| formula | symmetry | system | method | result | experiment |
|---|---|---|---|---|---|
| hexagonal-diamond Ge | P63/mmc | +2% uniaxial strain along [1-100] | vdW-DF3-opt2 | minimum optical phonon frequency ω_min at the Γ point (imaginary modes negative) 37.52 1/cm | - |
| CuGa₃Sb₂Se₂ | P4̄m2, tetragonal | cell parameters taken from CuGa₃As₂Se₂ | DFT (r2SCAN) | minimum optical phonon frequency ω_min at the Γ point (imaginary modes negative) 30.49 1/cm | - |
| Zr₂Ni₂Sn | Cmmm, orthorhombic | ε_biax = +0.75% in the (010) plane | hybrid DFT (HSE06) | minimum optical phonon frequency ω_min at the Γ point (imaginary modes negative) 89.10 1/cm | - |
| ZrAgCu₄ | F4̄3m, cubic | - | DFT (r2SCAN) | minimum optical phonon frequency ω_min at the Γ point (imaginary modes negative) 118.9 1/cm | - |
| MnAl | P4/mmm, tetragonal | - | DFT (PBEsol) | minimum optical phonon frequency ω_min at the Γ point (imaginary modes negative) 340.3 1/cm | - |
| CsHO | Cmc2₁, orthorhombic | ε_biax = -3% in the (001) plane | hybrid DFT (HSE06) | minimum optical phonon frequency ω_min at the Γ point (imaginary modes negative) 51.63 1/cm | - |
| Cd5Sn3Se8 | R-3m | - | DFT (PBEsol) | minimum optical phonon frequency ω_min at the Γ point (imaginary modes negative) 40.11 1/cm | - |
| MgSiPSb | I2₁2₁2₁, orthorhombic | - | MACE-MPA-0+D3(BJ) (machine-learned potential) | minimum optical phonon frequency ω_min at the Γ point (imaginary modes negative) 80.17 1/cm | - |
| Y₂ZrO₅ | Cmcm, orthorhombic | - | DFT (PBEsol) | minimum optical phonon frequency ω_min at the Γ point (imaginary modes negative) -104.6 1/cm; mean high-frequency relative permittivity 4.528; n_avg (long-wavelength limit, mean over directions) 2.128 | - |
| rhombohedral WS₂ | - | shear strain of +4.5% between the [11̄00] and [112̄0] directions | r²SCAN+D3(BJ) | minimum optical phonon frequency ω_min at the Γ point (imaginary modes negative) 295.1 1/cm; directionally averaged lattice thermal conductivity κL at 300 K 128.1 W/(m·K); lattice contribution to the thermal conductivity normal to the c axis at 300 K 190.5 W/(m·K); average lattice thermal conductivity of the isotopically pure crystal at 300 K 168.5 W/(m·K) | unstrained WS2 (P63/mmc): thermal conductivity = 53 W/(m K) (bilayer), thermal conductivity = 124 W/(m K) (in the basal plane, 295 K) |
| ZrOsIrAl | F-43m | - | DFT (PBEsol) | minimum optical phonon frequency ω_min at the Γ point (imaginary modes negative) 171.6 1/cm | - |
| MoPt | Pmma, orthorhombic | shear strain of +1.2% between the [010] and [001] directions | hybrid DFT (HSE06) | minimum optical phonon frequency ω_min at the Γ point (imaginary modes negative) 99.38 1/cm | - |
| Mg₃Cu₂Tl | P4/mmm, tetragonal | - | DFT (r2SCAN) | minimum optical phonon frequency ω_min at the Γ point (imaginary modes negative) 41.97 1/cm | - |
| zinc-blende MgSe | - | ε_biax = -2.25% in the (110) plane | DFT (PBEsol) | minimum optical phonon frequency ω_min at the Γ point (imaginary modes negative) 276.2 1/cm | - |
| CuScSe2 | P3m1 | - | hybrid DFT (HSE06) | minimum optical phonon frequency ω_min at the Γ point (imaginary modes negative) 78.10 1/cm | - |
| GeSi₁₁C₂ | R3m, rhombohedral | under uniaxial strain of -2.4% in the [0001] direction | SevenNet-0 (machine-learned potential) | minimum optical phonon frequency ω_min at the Γ point (imaginary modes negative) 52.75 1/cm | - |
| Ca₂Pd₄SiGeP₂ | Amm2, orthorhombic | - | SevenNet-0 (machine-learned potential) | minimum optical phonon frequency ω_min at the Γ point (imaginary modes negative) 53.28 1/cm | - |
| Rb₂NaCaF₆ | Fm3̄m, cubic | - | PET-OMAD-S (machine-learned potential) | minimum optical phonon frequency ω_min at the Γ point (imaginary modes negative) -69.25 1/cm | - |
| Rb₂SnTeO₆ | R3, rhombohedral | - | DFT (PBEsol) | minimum optical phonon frequency ω_min at the Γ point (imaginary modes negative) 93.44 1/cm; mean high-frequency relative permittivity 3.322; n_avg (long-wavelength limit, mean over directions) 1.823; birefringence (ne − no) -0.166 | - |
| La₄Te₃SeS₃ | C2, monoclinic | - | DFT (r2SCAN) | minimum optical phonon frequency ω_min at the Γ point (imaginary modes negative) 14.47 1/cm; mean high-frequency relative permittivity 6.613; n_avg (long-wavelength limit, mean over directions) 2.572 | - |
| CdPbP2 | I-42d | - | PET-OMat-S (machine-learned potential) | minimum optical phonon frequency ω_min at the Γ point (imaginary modes negative) 44.32 1/cm; directionally averaged lattice thermal conductivity κL at 300 K 12.86 W/(m·K); lattice contribution to the thermal conductivity normal to the c axis at 300 K 12.59 W/(m·K); phonon thermal conductivity along the c-axis at 300 K 13.40 W/(m·K); average lattice thermal conductivity of the isotopically pure crystal at 300 K 13.12 W/(m·K) | - |
| CdZn3Hg2S5Se | Cm | +3.6% biaxial strain in the (001) plane, other dimensions held | DFT (PBEsol) | minimum optical phonon frequency ω_min at the Γ point (imaginary modes negative) 22.02 1/cm | - |
| CuInGa₄Se₈ | P4̄2m, tetragonal | - | PET-OMAD-S (machine-learned potential) | minimum optical phonon frequency ω_min at the Γ point (imaginary modes negative) 50.64 1/cm; directionally averaged lattice thermal conductivity κL at 300 K 4.766 W/(m·K); lattice contribution to the thermal conductivity normal to the c axis at 300 K 5.322 W/(m·K); phonon thermal conductivity along the c-axis at 300 K 3.654 W/(m·K); average lattice thermal conductivity of the isotopically pure crystal at 300 K 4.842 W/(m·K) | - |
| HfZr2Ru3 | P4/mmm | -4.5% uniaxial strain along [001] | DFT (r2SCAN) | minimum optical phonon frequency ω_min at the Γ point (imaginary modes negative) 79.07 1/cm | - |